Computed values

| Formula | Symmetry | Functional | Formation energy [eV per atom] | observed |
|---|---|---|---|---|
| Lu-Sn compound Lu5Sn3 | No. 193 | HSEsol | -0.8 | - |
| Nb-Co compound NbCo3 | No. 186 | LAK | 0.0 | NbCo3 (phase not stated): formation enthalpy = -14.1 kcal/mol, or -0.153 eV/atom (298 K) |
| corundum-type Rh2O3 | - | r2SCAN+rVV10 | -0.9 | Rh2O3 (phase not stated): formation enthalpy = -383 kJ/mol, or -0.7939 eV/atom (298 K) |
| Tl4Nb2S11 | P-1 | optB88-vdW | -0.6 | - |
| monoclinic NiP2 | No. 15 | DFT (r2SCAN) | -0.4 | formation enthalpy = -129 kJ/mol, or -0.4457 eV/atom (powder, thermochemical tables) |
| RuB2-type OsB2 | - | r2SCAN+rVV10, corrected for spin-orbit coupling | -0.2 | - |
| Y-Ag compound YAg2 | No. 139 | SCAN | -0.4 | formation enthalpy = -79.8 kJ/mol (high-temperature direct synthesis calorimetry) |
| cubic ZrC | - | PET-MAD (a learned potential that was trained on r2SCAN), at its own relaxed structure and not DFT's | -1.0 | formation enthalpy = -47.7 kcal/mol, or -1.03 eV/atom (298 K) |